IrSe6SnTe (P-1); r²SCAN+rVV10; energy of formation -0.2 eV per atom
Ba3MoS6 (C2); r2SCAN; energy of formation -1.7 eV per atom
Hf2N2O (P1); HSE06; energy of formation -2.3 eV per atom
CuO5Ru (I4/mmm); r²SCAN+rVV10; energy of formation -0.4 eV per atom
Mo2SiO7 (P-1); r²SCAN+rVV10; energy of formation -2.3 eV per atom
Cu2O6Se (P-1); r²SCAN+rVV10; energy of formation -0.6 eV per atom
As3Ca3Zr4 (Cmmm); r2SCAN; energy of formation -0.9 eV per atom
GeN2SSi (P-1); r²SCAN+rVV10; energy of formation -0.7 eV per atom
Lu2MoO5 (I4/m); r2SCAN; energy of formation -3.1 eV per atom
Ga2O5Pd (R-3m); r2SCAN; energy of formation -1.3 eV per atom
N4Sc2Zn3 (P-3m1); r2SCAN; energy of formation -0.9 eV per atom
CaCu5O6 (P4_2/mmc); r²SCAN+U; energy of formation -1.2 eV per atom
Mn6NbW (P3m1); r2SCAN; energy of formation 0.1 eV per atom
B4Be4Zr3 (I4/mmm); r2SCAN; energy of formation -0.5 eV per atom
As5Ba3WY (P-1); HSE06; energy of formation -1.1 eV per atom
Ti5Si4 (Pnma); r2SCAN; energy of formation -0.8 eV per atom [measured: Ti5Si4 (P41212): formation enthalpy = -707 kJ/mol (direct reaction calorimetry)]
YIn3O6 (C2); r2SCAN; energy of formation -2.3 eV per atom
C2ThV (P6_3/mmc); r2SCAN; energy of formation -0.2 eV per atom
Cu5Sb2Th (P2_1/m), without spin polarization; r²SCAN+rVV10; energy of formation -0.3 eV per atom
Ba2C2Os (Immm); r2SCAN; energy of formation 0.2 eV per atom
BiLaO5Ru (C2/m); r²SCAN+rVV10; energy of formation -2.1 eV per atom
MnTe2Ti (P-3m1); r2SCAN; energy of formation -0.7 eV per atom
WReFeB6 (Pnma); r2SCAN; energy of formation -0.3 eV per atom
Li2BaCl4 (I422); r²SCAN0; energy of formation -2.4 eV per atom
Ga4O5 (R-3m); r2SCAN; energy of formation -1.8 eV per atom
SbSe2 (C2/m), without spin polarization; r²SCAN+rVV10; energy of formation -0.2 eV per atom
NiO5Sc2 (P-1); r²SCAN+U; energy of formation -2.6 eV per atom
P3Re2RuZn2 (P2/m); r²SCAN+rVV10; energy of formation -0.3 eV per atom
MoNb2Te4 (Cm); r²SCAN+rVV10; energy of formation -0.4 eV per atom
BS3SbSe (Cmcm); r²SCAN+rVV10; energy of formation -0.1 eV per atom
Si3O4N2H2 (Cc); r²SCAN+rVV10; energy of formation -2.0 eV per atom
Hf3P4 (Cmmm); r²SCAN+rVV10; energy of formation -1.1 eV per atom